At the PBEsol level, hexagonal diamond Si (P6₃/mmc, no. 194) shows an atomic volume of 20.3 A^3/atom. Experiment gives Si (Fd-3m) a volume of 20.02 Å³/atom (diffraction).
At the PBEsol level, Ca₂NI (R3̄m, no. 166) (uniaxial strain ε = -1% along [112̄0]) shows an atomic volume of 21.9 A^3/atom.
At the rigid-ion Morse (force field) level, Ba₆SiGeO₁₀ (I4̄2m, no. 121) (under biaxial strain of +0.5% in the (110) plane) shows an atomic volume of 17.4 A^3/atom.
According to PBE, MgZn₂O₃ (Cmc2₁, no. 36) has an atomic volume of 12.3 A^3/atom.
According to PBE+D4, β-HgS (F4̄3m, no. 216) has an atomic volume of 26.0 A^3/atom. As measured, it has a volume of 25.05 Å³/atom (diffraction).
At the PBE level, YLaAl₂Si₂ (Imm2, no. 44) shows an atomic volume of 21.6 A^3/atom.
At the PBE level, bcc Fe (under biaxial strain of +1% in the (001) plane) shows an atomic volume of 11.5 A^3/atom. Experimentally, unstrained Fe (Im-3m) has a volume of 11.73 Å³/atom (diffraction).
At the rev-vdW-DF2 level, BAs (P63/mmc) shows an atomic volume of 18.2 A^3/atom. In experiments on BAs (F-43m), the volume is 13.63 Å³/atom (diffraction).
According to PET-OMat-S (machine-learned potential), LaI3 (P63/m) has an atomic volume of 41.4 A^3/atom.
According to MACE-MPA-0 (machine-learned potential), Mn₃Cu₃HgAl₅ (P4mm, no. 99) has an atomic volume of 13.7 A^3/atom.
According to SevenNet-0 (machine-learned potential), GeO2 (P41212) (at 6 GPa) (remark: doubtful: it relaxed to a cell whose proportions differ from the given one's by over 8%) has an atomic volume of 12.7 A^3/atom. As measured, GeO2 (P42/mnm) at ambient pressure has a volume of 9.26 Å³/atom (diffraction).
At the EAM (force field) level, L12 FeNi3 (Pm-3m) (+0.5% uniaxial strain along [111]) shows an atomic volume of 10.4 A^3/atom. As measured, unstrained FeNi3 (Pm-3m) has a volume of 11.14 Å³/atom (diffraction).
At the PBEsol level, Sr₂TiNbO₆ (P4/mmm, no. 123) (under biaxial strain of +0.5% in the (001) plane) shows an atomic volume of 12.5 A^3/atom.
At the MACE-MPA-0 (machine-learned potential) level, In2Ga2PSb3 (R3m) shows an atomic volume of 30.4 A^3/atom.
According to PBEsol, SbO₂ (I4₁/amd, no. 141) has an atomic volume of 15.4 A^3/atom. Measurements on SbO2 (Pna21) find a volume of 12.90 Å³/atom (diffraction).
According to MACE-MPA-0 (machine-learned potential), Ga₂AlAsSb₂ (P3m1, no. 156) has an atomic volume of 27.4 A^3/atom.
According to PBEsol, Li₂MgPb (P6₃/mmc, no. 194) has an atomic volume of 22.1 A^3/atom. As measured, Li2MgPb (Fm-3m) has a volume of 19.49 Å³/atom (diffraction).
According to PET-OMat-S (machine-learned potential), Fe₃CoPt₄Ni₄ (Pmm2, no. 25) (uniaxial strain ε = -1% along [100]) has an atomic volume of 12.8 A^3/atom.
According to PET-OMat-S (machine-learned potential), ZnCo₆P₄ (P6̄m2, no. 187) has an atomic volume of 11.3 A^3/atom.
According to r2SCAN, MgZn₂ (C2/c, no. 15) has an atomic volume of 16.2 A^3/atom. In the lab, MgZn2 (P63/mmc) shows a volume of 16.23 Å³/atom (diffraction).
According to LDA, SiGa (Fm3̄m, no. 225) has an atomic volume of 16.7 A^3/atom.
At the PBEsol level, Cd₄MnSe₅ (R3m, no. 160) shows an atomic volume of 27.5 A^3/atom.
At the PET-OMat-S (machine-learned potential) level, SrZrPd₄Ga₄ (P4mm, no. 99) (under biaxial strain of -1.5% in the (001) plane) shows an atomic volume of 18.9 A^3/atom.
At the CHGNet 0.3.0 (machine-learned potential) level, HfZrTi2Se8 (Pmm2) (-2% biaxial strain in the (001) plane) shows an atomic volume of 24.3 A^3/atom.